How well do first-principles methods describe Cs3GeSe3 (C2/c)?

### Volume
| source | value | notes |
|---|---|---|
| r2SCAN+rVV10 | 36.82 Å³/atom | calculated |
| expt. | 37.58 Å³/atom | 293 K, diffraction |